r2SCAN+rVV10 predicts that MnP-type NiSi (Pnma) has a DOS within ~0.2 eV of EF of 0.264 states/eV per atom.
CHGNet 0.3.0 (machine-learned potential) gives VPt7 (Fm-3m) (under 4 GPa) an average volume per atom of 15.1 A^3/atom.
HSE12s predicts that Au2ZnIn3 (Pn-3m) (in the unit cell of Au2Al3Zn) has a computed energy gap of 0.00 eV.
PET-OMat-S (machine-learned potential) predicts that In2Al5As4P3 (R3m) (under 2 GPa) has an average volume per atom of 23.2 A^3/atom.
PET-OMAD-S (machine-learned potential) gives Ga4Al3N4As3 (R3m) a formation energy per atom of -0.31 eV per atom.
r2SCAN+rVV10 predicts that carbon disulphide (P42/mnm) (under 1.5 GPa) has an electron effective mass m* of 0.90 mₑ.
DFT (r2SCAN) gives CrCo3 (Pm-3m) a bulk modulus of 293 GPa.
DFT (r2SCAN) gives Ba6Sr5CaMg4 (C2/m) (+2% equibiaxial strain in (010), other strain components zero) (remark: doubtful) a strain energy per atom of 3.372 meV atom⁻¹.
hybrid DFT (HSE06) predicts that Ga2In2B2AsSb5 (Pmm2) has a computed direct gap Eg,dir of 0.412 eV.
DFT (PBEsol) predicts that Fe4Pd4Pt5 (I4/m) has an average volume per atom of 14.0 A^3/atom.
DFT (PBEsol) gives Mn6CN2 (P-31m) (under 10 GPa) a transverse elastic wave velocity in the polycrystal of 3.919 km s⁻¹ and a θD^el of 628.4 K.
DFT (PBEsol) predicts that La2Fe4RhB4 (Fmmm) has a net magnetization of 0.24 μB per atom.
DD-RSH-CAM gives hexalithium uranate (R-3m) a computed energy gap of 6.58 eV.
DFT (r2SCAN) gives calcite-type indium orthoborate an average volume per atom of 10.5 A^3/atom. Experimentally, it has a volume of 10.36 Å³/atom (296 K, diffraction).
DFT (PBEsol) gives EuCu4P3 (P4/mmm) a net magnetization of 0.83 μB per atom.
DFT (PBEsol) predicts that ordered Mg0.5Zn0.5Se (P4/mmm) (remark: without LO-TO splitting) has a top zone-centre optical mode of 238 cm-1.